Computed values

| compound | space group | case | measured | theory | remark | result |
|---|---|---|---|---|---|---|
| TiTa4Nb5 | P4/mmm, #123 | (110) slab, film 9.3 angstroms in thickness | - | r²SCAN | - | vacuum work function 4.7 eV |
| Nb2NiSi2 | Immm, #71 | vanadium substitutional on Nb, with 7.14% vanadium | - | TM | - | electronic density of states near the Fermi level (within about 0.4 eV) 0.365 states/eV per atom |
| Mn3FeB2C2 | Pm, #6 | - | - | GGA-PBEsol | - | Poisson's ratio from the Hill-averaged bulk and shear moduli 0.307; polycrystalline longitudinal sound velocity 8.517 km/s; transverse acoustic velocity v_T in polycrystalline form 4.492 km/s; Debye characteristic temperature from elastic data 758.5 K |
| PtCu3 | Pm-3m, #221 | - | - | SOGGA11 | - | electronic density of states near the Fermi level (within about 0.4 eV) 0.532 states/eV per atom |
| Ca4Ir4Ga2SiGe | I4mm, #107 | - | - | HSE | - | calculated E_g 0.0 eV |
| La2Au4CuGa3 | P-4m2, #115 | Pd_Au defect (site 3 of 3), with 5% palladium | - | HSE | - | electronic density of states near the Fermi level (within about 0.4 eV) 0.435 states/eV per atom |
| beta-hafnium molybdate | - | - | - | HISS | - | calculated widest band gap in the vicinity of the Fermi level 5.256 eV; calculated electronic gap between occupied and empty levels 5.256 eV |
| Hf2ZrTiS8 | P3m1, #156 | neutral Vac_S defect (site 2 of 8), periodic cell with 36 atoms | - | r2SCAN+D3(BJ)-ATM | doubtful | net spin magnetic moment per cell 0.219 μB; maximum local spin moment 0.032 μB |
| Zr2Sn2S3Se5 | P3m1, #156 | Te_Se defect (site 2 of 5), substituted fraction x = 1/20 | - | r2SCAN+rVV10 | - | substitution energy 0.9 eV |
| Hf3ZrO8 | Pm, #6 | F_O defect (site 2 of 8), substituted fraction x = 1/16 | - | GGA-PBEsol | - | calculated widest band gap in the vicinity of the Fermi level 3.041 eV; calculated electronic gap between occupied and empty levels 0.000 eV |
| Ca2CoTeO6 | P21/c | - | ordered moment 2.37 μB (for Co, at 2.2 K, by neutron diffraction, on a powder) | AM05+U | - | maximum local spin moment 2.776 μB |
| FeRh3Al2 | P4/mmm, #123 | (101) slab, film 11.2 angstroms in thickness | - | N12 | - | electronic density of states near the Fermi level (within about 0.2 eV) 0.624 states/eV per atom; near-E_F spin polarization -54.00 %; maximum local spin moment 3.049 μB |
| SrGaAlSe4 | P4/nbm, #125 | - | - | HISS | - | calculated E_g 3.2 eV |
| ScRuCoP2 | I-4m2, #119 | (100) slab, film 7.6 angstroms in thickness | - | DFT-LDA | - | vacuum work function 4.7 eV |
| La8P3Se5 | R-3m, #166 | neutral Vac_Se defect (site 3 of 3), 32-atom host supercell, chemical potentials taken from the elemental phases | - | PET-MAD-S 1.6 (machine-learned potential) | - | defect formation enthalpy ΔH_f 5.1 eV |
| Cu2Sn3 | - | (0001) thin film, around 13 angstroms thick, outermost tin swapped out for indium | - | DFT-LDA | - | calculated E_g 0.0 eV |
| ZrPd3Ge2 | Pmc21, #26 | - | - | GGA-PBEsol | - | electronic density of states near the Fermi level (within about 0.4 eV) 0.580 states/eV per atom |
| U2Co2In | P4/mbm | Y substituting for U, 1 in 12 | - | GGA-PBEsol | - | electronic density of states near the Fermi level (within about 0.4 eV) 1.683 states/eV per atom |
| KCdCO3F | P-6c2, #188 | Cl_O defect, substituted fraction x = 1/18 | - | DFT-LDA | doubtful: it includes the strain energy of another functional's geometry | substitution energy 4.6 eV |
| uranium dinitride (UN2) | Fm-3m, #225 | - | volume 12.48 Å³/atom (diffraction) | GGA-PBEsol | - | volume 12 Å3/atom |
| Pb2CdS3 | P-3m1, #164 | neutral Vac_Pb defect, 24-atom host supercell, chemical potentials taken from the elemental phases | - | r²SCAN | - | defect formation enthalpy ΔH_f 2.6 eV |
| LaPtAuSi2 | P4/nmm, #129 | - | - | r2SCAN+SOC | - | electronic density of states near the Fermi level (within about 0.2 eV) 0.306 states/eV per atom |
| TaPtZn2 | P4mm, #99 | - | - | PET-OMat-S (machine-learned potential) | - | elastic constant C44 91.65 GPa; Poisson's ratio from the Hill-averaged bulk and shear moduli 0.298; polycrystalline longitudinal sound velocity 4.087 km/s; transverse acoustic velocity v_T in polycrystalline form 2.194 km/s; Debye characteristic temperature from elastic data 292.9 K |
| Cu3NiAl6 | Amm2, #38 | - | - | HISS | - | calculated E_g 0.0 eV |
| SnGe2SeTe2 | Cm, #8 | - | - | GGA-PBEsol | - | a-axis lattice constant 18.28 Å; lattice constant b 4.169 Å; lattice constant c 4.231 Å; calculated density 6.306 g cm⁻³; ⟨d_NN⟩ 2.795 Å; angle β between the conventional lattice vectors a and c 102.3 degrees |
| TiTa3Nb2C3 | P3m1, #156 | W_Ta defect (site 1 of 3), substituted fraction x = 1/12 | - | r2SCAN+D3(BJ)-ATM | - | substitution energy 0.6 eV |
| CsSrCO3F | Amm2, #38 | Lu_Sr defect, substituted fraction x = 1/4 | - | GGA-PBEsol | doubtful: it relaxed to a cell whose proportions differ from the given one's by over 8% | substitution energy 2.5 eV |
| Cs4H2FBr | Pmmm, #47 | - | - | GGA-PBEsol | - | Debye characteristic temperature from elastic data 139.2 K |
| YZrAs | I4/mmm, #139 | neutral As_Y defect, periodic cell with 30 atoms | - | HISS | - | electronic density of states near the Fermi level (within about 0.4 eV) 0.625 states/eV per atom |
| Ta12Sn3Au | Fm-3, #202 | - | - | GGA-PBEsol | - | electronic density of states near the Fermi level (within about 0.4 eV) 1.056 states/eV per atom; isotropic shear modulus μ (Hill approximation) 49.78 GPa; Hill Young's modulus E_H 137.8 GPa; maximum zone-centre phonon frequency ω_max of the modelled cell 202.0 1/cm; Ta3Sn–Ta3Au mixing energy (Pm-3n endmembers as reference) 19.92 meV/atom; Poisson's ratio from the Hill-averaged bulk and shear moduli 0.384 |
| PtAg3Zn4 | - | (110) thin film, around 8 angstroms thick, outermost silver swapped out for gold | - | HSE | - | calculated E_g 0.0 eV |
| MgHfTi2C | P4/mmm, #123 | neutral Vac_Hf defect, periodic cell with 30 atoms | - | r²SCAN | - | electronic density of states near the Fermi level (within about 0.4 eV) 0.652 states/eV per atom |